Simulation summary

## Ca3Ag4Al7(20-3) surface (C2/m, monoclinic)
DFT (r2SCAN) results
work function: 3.62 eV

## Ca2BeN2 (I4/mmm), wavelength: 450, thickness: 1000, diameter: 30, bias: 2, gap: HSE06, bands: semilocal
AMSET (on r²SCAN's bands) results
electron mobility (μ_e) in the PD: 137.7 cm²/(V s)
photodiode hole mobility μ_h: 24.2 cm²/(V s)

## Zr2Fe7 (C2/m)
DFT (r2SCAN) results
ΔH_f: -0.11 eV atom⁻¹

## MoSe2 (R3m, rhombohedral)
HSE06+D3 results
calculated minimum direct band gap: 2.11 eV
density ρ: 7.47 g/cm^3
formation energy ΔE_cp relative to the most competing phases: -239 meV per atom
measured: MoSe2 (P63/mmc): smallest direct gap = 1.54 eV (spectroscopic ellipsometry); MoSe2 (hexagonal, P63/mmc): density = 6.9 g/cm³ (298 K)

## Ho3PS2 (Immm)
DFT (r2SCAN) results
shear modulus: 63 GPa
Young's modulus: 156 GPa

## ordered CuInTe1.5S0.5 (C2, monoclinic)
r²SCAN+rVV10 results
largest longitudinal-mode acousto-optic figure of merit: 78.95 10⁻¹⁵ s³/kg
largest Brillouin scattering figure of merit n⁷p²/ρv: 2379 10⁻⁹ m² s/kg
pressure dependence of the mean index of refraction d⟨n⟩/dP: -30.51 10⁻³ per GPa
maximum stress-optic coefficient: 34.18 per TPa

## Y3NiGe2 (Pnma, orthorhombic)
r²SCAN+rVV10 results
incompressibility: 84 GPa

## wurtzite CdSe (P63mc)
DFT (r2SCAN) results
V/N: 28.9 Å³ per atom
measured: volume = 28.05 Å³/atom (diffraction)

## LiAlSi (F-43m)
phonons at Γ and the response to a field (r²SCAN) results
DC dielectric constant specified in the AMSET settings: 16.6
effective energy of the polar optical phonons: 52 meV

## Sb2Te3 (Pnma, orthorhombic)
AMSET without the carriers' screening of phonons (r²SCAN's bands fitted to HSE06's, with spin-orbit coupling) results
S (AMSET, p = 10¹⁹ cm⁻³, T = 600 K): 384 μV/K
hole POP scattering rate at 600 K (undoped crystal): 145.4 per ps
polar optical phonon (POP) fraction of intrinsic hole scattering at 600 K: 81 %

## Ca3Ga2O6 (P2_1, monoclinic)
hybrid DFT (HSE06) results
calculated energy band gap: 4.66 eV

## GaAlO3 (Pna2_1, orthorhombic)
hybrid DFT (HSE06) results
calculated minimum direct band gap: 5.48 eV
density ρ: 5.01 g/cm^3
formation energy ΔE_cp relative to the most competing phases: 30 meV per atom
measured: GaAlO3 (alloy, R-3c): band gap = 6.45 eV (film, XPS energy-loss onset)

## Y2CuO4 (Cmce, orthorhombic)
r²SCAN+U results
density ρ: 5.77 g/cm^3
formation energy ΔE_cp relative to the most competing phases: 23 meV per atom

## MoP2O7 (C2)
Boltzmann equation in r²SCAN+U results
remark: without scattering by spins
κ_lat anisotropy ratio (max/min) at 300 K from BTE calculations using r2SCAN with a Hubbard U correction: 2.51
smallest principal value of the lattice thermal conductivity tensor at 300 K from the Boltzmann transport equation with r²SCAN+U: 4.43 W/(m·K)
directionally averaged κ_L at 300 K (BTE, r2SCAN+U): 7.90 W/(m·K)

## ordered AlSb0.5As0.5(113) surface (P-4m2, tetragonal)
r²SCAN+rVV10 results
surface energy per unit area: 0.91 J/m^2

## Cs6TiS4 (P6_3mc, hexagonal)
r²SCAN+rVV10 results
calculated minimum direct band gap: 0.35 eV

## GeO2 (I-42d)
DFT (r2SCAN) results
r2SCAN electronic dielectric constant: 2.62
measured: GeO2 (P42/mnm): electronic permittivity = 4.1 (in the basal plane)

## MgPd2Pt5 (I4/mmm, tetragonal)
r²SCAN+rVV10 results
ΔH_f: -0.34 eV atom⁻¹

## Lu2NiMnO6 (P21/c)
Boltzmann equation in r²SCAN+U results
remark: without scattering by spins
κ_lat anisotropy ratio (max/min) at 300 K from BTE calculations using r2SCAN with a Hubbard U correction: 1.14
smallest principal value of the lattice thermal conductivity tensor at 300 K from the Boltzmann transport equation with r²SCAN+U: 5.98 W/(m·K)
r2SCAN+U direction-averaged lattice thermal conductivity κ_L at 300 K: 6.43 W/(m·K)

## alpha-LuAlB4
DFT (r2SCAN) results
shear modulus: 160 GPa
Young's modulus: 374 GPa

## Ba2S3(110) surface (I4_1md, tetragonal)
r²SCAN+rVV10 results
surface energy per unit area: 0.59 J/m^2

## NaZn2InTe4 (I-42m, tetragonal)
DFT (r2SCAN) results
V/N: 33.0 Å³ per atom

## BeCdGe2As4 (I-4)
evGW0 from r²SCAN results
E_g^dir (evGW₀): 1.26 eV

## SrPd2Zn2 (I4/mmm, tetragonal)
DFT (r2SCAN) results
majority-minus-minority spin polarisation of the current: 0.00 %
min. plasma freq. over all directions: 3.03 eV
ω_p (maximum over directions): 5.21 eV
ρλ product: 18.5 10⁻¹⁶ Ω m²
minimum ρλ over the transport axes: 15.0 10⁻¹⁶ Ω m²
resistivity times electron mean free path along the axis where the product is largest: 35.4 10⁻¹⁶ Ω m²

## La6N5 (C2/m, monoclinic)
DFT (r2SCAN) results
max. atomic moment: 0.03 Bohr magnetons
saturation magnetisation μ_0M_s: 0.06 T
unsigned degree of spin polarisation at E_F: 2 %

## PrNiZn4 (P-6m2, hexagonal)
isotropic Eliashberg theory in r²SCAN results
T_c (iso. Eliashberg, r2SCAN, incl. any SOC correction): 1.4 K

## Fe3C-type Pd3Si
DFT (r2SCAN) results
density ρ: 9.94 g/cm^3
formation energy ΔE_cp relative to the most competing phases: -52 meV per atom
cohesive energy per atom: 4.85 eV atom⁻¹
DOS at the Fermi level: 0.20 per eV per atom
measured: density = 10.12 g/cm³ (cementite (D011), calculated from X-ray cell)

## CaNbO4 (P-1, triclinic)
HSE06, of the electrons alone, at long wavelengths results
optical birefringence: 0.201
refractive index n: 1.870

## ordered Mg0.4Cd0.2Zn0.4Te (I-4m2, tetragonal), temperature: 300
hybrid DFT (HSE06) results
component of the lattice thermal conductivity tensor along c at 300 K (DFT-HSE06, BTE): 4.41 W/(m·K)

## NaBiTe2 (Fd-3m, cubic)
derived from perturbation theory for the dielectric response (r²SCAN) results
largest principal refractive index: 3.47
⟨Z*⟩(Bi): 4.95 e

## Ba2W3O10 (C2/m, monoclinic)
DFT (r2SCAN) results
V/N: 13.5 Å³ per atom

## Sc2Mg2Rh (I4/mmm)
phonons alone in r²SCAN, at 300 K results
r2SCAN electron mean free path at 300 K, including any spin-orbit correction: 10.3 nm
intrinsic (phonon-limited) resistivity ρ_e-ph at T = 300 K (r²SCAN plus SOC correction, if any): 18.93 uOhm cm